According to PBE, Ga3As2Sb (Imm2) has a volume of 25.7 Å3/atom.
At the PBE level, a sheet of Sn2Ge2H (with Cl for the outermost H) shows a vacuum work function of 6.19 eV.
According to PET-OMAD-S (machine-learned potential), orthorhombic Ta-Nb compound Ta₃Nb (Cmmm) has a Voigt–Reuss–Hill shear modulus of 23.20 GPa, a VRH Young's modulus of 66.55 GPa, a Poisson's ratio νH in the Hill approximation of 0.434, a longitudinal wave velocity of the polycrystalline aggregate of 3.650 km/s, a polycrystalline transverse sound velocity of 1.246 km/s and a Debye temperature (elastic) of 162.0 K. Experiment gives Nb0.25Ta0.75 (alloy, Im-3m) a Debye temperature of 260 K.
According to r2SCAN, the (110) facet of cubic Li (Fm3̄m) (6.1 Å thick layer) has a mean density of states in a window of roughly ±0.2 eV centred on EF of 0.533 states/eV per atom.
According to PET-OMat-S (machine-learned potential), rhombohedral hafnium zirconium vanadium hydride (HfZrV₂H₈) (R3̄m) has an elastic tensor component C44 of 23.63 GPa and a highest phonon frequency at q = 0 for the cell used in the calculation of 1369 1/cm.
According to PBE, a neutral Li interstitial in Ag2HfWS6 (R3) (30-atom cell) has a largest host-atom relaxation distance of 0.296 angstrom.
At the Stillinger-Weber (force field) level, CdHgS2 (R3m) shows a volume of 25.0 Å3/atom.
At the PBE level, layered LiNbO₂ shows a calculated lowest direct bandgap of 1.681 eV.
According to RPBE, the (0001) facet of hexagonal SiSn (P6̄m2) (H-terminated 14.1 Å slab) has a CBM depth below vacuum of 3.92 eV.
According to SevenNet-0+D3(BJ) (machine-learned potential), InGaSSe (R3m) has an elastic tensor component C44 of 7.13 GPa.
At the PBE level, t-O₂Zr shows a ΔHf of -3.38 eV/atom. As measured, O2Zr (monoclinic, P21/c) has a formation enthalpy of -263.1 kcal/mol (298 K).
According to PET-OMat-S (machine-learned potential), the (100) facet of tetragonal CSTi₄ (I4̄m2) (6.7 Å thick layer) has a surface energy per unit area of 1.10 J/m2.
At the optB86b-vdW level, a two-dimensional crystal of orthorhombic GeSe (2-layer slab) shows a CBM depth below vacuum of 3.67 eV. As measured, GeSe (Pnma) has an electron affinity of 4.27 eV (ionisation energy less the band gap).
According to PBE, a substitutional Sb atom in trigonal S (P3₁21) (1 out of 27) has a total spin magnetic moment of the cell of 1 Bohr magnetons and a maximum site-projected spin moment of 0.287 Bohr magnetons.
According to PBEsol, the (112̄0) facet of trigonal STeZn₂ (P3m1) (8.1 Å thick layer) has a CBM depth below vacuum of 3.51 eV.
At the r2SCAN level, Al substituting for Be in Be3P2 (Ia-3) (1 in 24) shows a unit-cell edge length a of 10.25 angstrom, a ⟨dNN⟩ (dopant site, 4-fold coordination) of 2.326 angstrom and a ΔV/V (per-atom volumes) of 1.756 %.
According to PBEsol, wurtzite CdTe (P63mc) has a unit-cell edge length a of 4.592 angstrom, a unit cell dimension c of 7.530 angstrom, a ρ of 5.797 g/cm^3, an average nearest-neighbour interatomic distance of 2.815 angstrom and a shortest interatomic contact of 2.815 angstrom. When CdTe (P63mc) is measured, a = 4.58, c = 7.5 Å (wurtzite) and the density is 5.9 g/cm³ (wurtzite, 300 K).
According to SevenNet-0 (machine-learned potential), trigonal magnesium zinc oxide (Mg₂ZnO₃) (P3̄m1) has a volume of 9.8 Å3/atom.
At the PBE level, a neutral C interstitial in Hf2ZrC3 (P-3m1) (24-atom cell, from the pure elements) (remark: doubtful: it includes the strain energy of another functional's geometry) shows a ΔEf of 4.04 eV.
At the EAM (force field) level, the (001) facet of monoclinic Fe-Pt-Ni compound Fe₂Pt₃Ni (P2/m) (19.8 Å thick layer) shows a surface energy per unit area of 2.43 J/m2.
At the WC level, a slab model of the (112̄0) surface of potassium bismuth sulfide (KBiS₂) (with a thickness of about 10 Å) shows a CBM depth below vacuum of 3.05 eV.
According to LDA, a two-dimensional crystal of monoclinic BiSbTe₃ (P2/m) (2-layer slab) has a CBM depth below vacuum of 4.42 eV.
At the HSE06@PBE level, the (100) facet of alpha-LiFeO2-type InLiO₂ (4.3 Å thick layer) shows an IP of 6.59 eV.
At the r²SCAN+rVV10 level, a neutral P interstitial in AlPS2Se2 (P-4) (24-atom cell, from the pure elements) (remark: doubtful: it includes the strain energy of another functional's geometry) shows a ΔEf of 1.58 eV.
According to PBE+D4, Ga2Se2S (P1) has a calculated energy gap of 1.02 eV.
According to PBE, InGaTe5 (I-4) has a hole effective mass (harmonic mean over directions) of 0.465 mₑ and an energy of mixing ΔE_mix (reference states: Ga₂Te₅ and In₂Te₅, both in space group I4/m) of 4.317 meV per atom.
According to PBEsol, orthorhombic nickel silicide (NiSi) (Pmmn) has a unit-cell edge length a of 2.966 angstrom, a cell length b of 3.261 angstrom, a unit cell dimension c of 4.677 angstrom, a ρ of 6.371 g/cm^3, an average nearest-neighbour interatomic distance of 2.334 angstrom and a shortest interatomic contact of 2.334 angstrom. In the lab, NiSi (Pmmn) shows a = 3.027 Å (powder XRD, on the paper's own axes). In the lab, NiSi (B31 (MnP type), Pnma) shows a density of 5.86 g/cm³.
At the PBE+rVV10L level, the (110) facet of sodium chloride (NaCl) (18.1 Å thick layer) shows a CBM depth below vacuum of 2.04 eV. Experimentally, NaCl (Fm-3m) has an electron affinity of 0.8 eV (published photoelectric threshold minus luminescence-excitation gap).
According to PBEsol, the (101̄0) facet of α-Li₃N (12.5 Å thick layer) has an average nearest-neighbour interatomic distance of 2.003 angstrom, a film thickness t from the outermost nuclear positions of 11.46 angstrom and a shortest interatomic contact of 1.923 angstrom.
At the r2SCAN level, a slab model of the (101̄0) surface of aluminum nitride (AlN) (with a thickness of about 8 Å) shows a CBM depth below vacuum of 2.79 eV.
According to PBE, the (112̄0) facet of trigonal AlAsGaSb (P3m1) (4.2 Å thick layer) has a CBM depth below vacuum of 3.72 eV.
According to HSE06@PBE, cubic cesium lithium indium chloride (Cs₂LiInCl₆) (Fm3̄m) has a calculated largest energy gap near the Fermi level of 4.330 eV and a calculated energy separation between the highest filled and lowest empty states of 4.330 eV.